Task: estimate the r2SCAN result for ZrIn<sub>2</sub> (space group Fddd).
Answer: density 7.706 g/cm³, mean distance to the nearest neighbour 3.018 Å, lattice constant a 5.905 Å, lattice constant b 9.078 Å, lattice constant c 10.32 Å and mean distance from the In site to its 10 nearest neighbours 3.159 Å

Q: What does r2SCAN give for Cs<sub>3</sub>KAuI<sub>2</sub>Cl (space group Pm)?
A: The density is 3.938 g/cm³, the mean distance to the nearest neighbour is 3.522 Å, the lattice constant a is 8.943 Å, the lattice constant b is 5.145 Å, the lattice constant c is 8.967 Å and the β of the conventional cell is 109.2 °.

Q: What does HSE06 give for KRbSe (space group F-43m)?
A: The density is 2.745 g/cm³, the mean distance to the nearest neighbour is 3.420 Å, the lattice constant a is 7.897 Å and the mean distance from the K site to its 4 nearest neighbours is 3.420 Å.

Q: What does HSE06 give for RbCu<sub>3</sub>S<sub>2</sub> (space group C2/m)?
A: The density is 4.903 g/cm³, the mean distance to the nearest neighbour is 2.457 Å, the lattice constant a is 14.85 Å, the lattice constant b is 3.958 Å, the lattice constant c is 8.481 Å and the β of the conventional cell is 112.4 °.
Experimentally, it has a = 14.813, b = 3.941, c = 8.364 Å (single crystal, 294 K, single-crystal diffraction, on the paper's own axes).

Task: estimate the rVV10 result for Hf<sub>2</sub>VSe<sub>4</sub>Te<sub>2</sub> (space group P3m1).
Answer: density 6.905 g/cm³, mean distance to the nearest neighbour 2.695 Å, lattice constant a 3.773 Å, lattice constant c 19.10 Å and mean distance from the V site to its 6 nearest neighbours 2.675 Å

Q: What does r2SCAN give for TlSe3Cl (space group R3m) (remark: doubtful: two programs disagree under PBEsol)?
A: The density is 4.878 g/cm³.

Task: estimate the r2SCAN result for LaMg<sub>6</sub>Al<sub>2</sub> (space group P4/mmm).
Answer: density 2.676 g/cm³, mean distance to the nearest neighbour 2.891 Å, lattice constant a 4.545 Å, lattice constant c 10.17 Å and mean distance from the La site to its 16 nearest neighbours 3.572 Å

Q: What does r2SCAN give for Mg<sub>4</sub>SiGe<sub>3</sub>N<sub>8</sub> (space group P1)?
A: The density is 4.130 g/cm³, the mean distance to the nearest neighbour is 1.874 Å, the lattice constant a is 5.122 Å, the lattice constant b is 5.440 Å, the lattice constant c is 6.570 Å and the mean distance from Si to its 4 nearest neighbours is 1.757 Å.